Simulation summary

SOGGA11 predicts that LiRbGeF6 (#149) (remark: doubtful) has a hole effective mass (harmonic mean over directions) of 9.131 m0. r2SCAN meta-GGA gives MgCdHgZnSe4 (Pm) a hole effective mass (harmonic mean over directions) of 0.270 m0. GGA-PBEsol predicts that AlLaS2 (#31) has a hole effective mass (harmonic mean over directions) of 0.759 m0, a modulus of rigidity (Hill average) of 46.06 GPa, a Young's modulus (Voigt–Reuss–Hill average) of 112.7 GPa, a maximum phonon frequency at Γ (simulation cell) of 387.9 cm^-1, a ν (Hill average) of 0.223 and an aggregate compressional wave velocity V_P of 5.287 km/s. GGA-PBEsol predicts that Na4Au2PBi (Amm2) (remark: doubtful: the gap is so narrow that the bands may be inverted) has a hole effective mass (harmonic mean over directions) of 0.252 m0. rVV10 gives Al2InSeS2 (#12) a hole effective mass (harmonic mean over directions) of 0.964 m0, a modulus of rigidity (Hill average) of 13.67 GPa, a Young's modulus (Voigt–Reuss–Hill average) of 35.19 GPa, a maximum phonon frequency at Γ (simulation cell) of 454.7 cm^-1, an enthalpy of mixing ΔH_mix from the C2/m end members InAl2S3 and InAl2Se3 of -5.726 meV per atom and a ν (Hill average) of 0.287. r2SCAN meta-GGA gives GaSc4As5 (#44) a hole effective mass (harmonic mean over directions) of 1.127 m0. rVV10+U gives CrBiO3 (#167) (remark: not the ground state) a hole effective mass (harmonic mean over directions) of 2.470 m0 and a highest spin magnetic moment among all atomic sites of 2.718 μB. Measurements on CrBiO3 (C2/c) find an ordered moment of 2.55 μB (for Cr, by neutron diffraction). r2SCAN meta-GGA predicts that Ga3InSc2N6 (#164) has a hole effective mass (harmonic mean over directions) of 0.745 m0.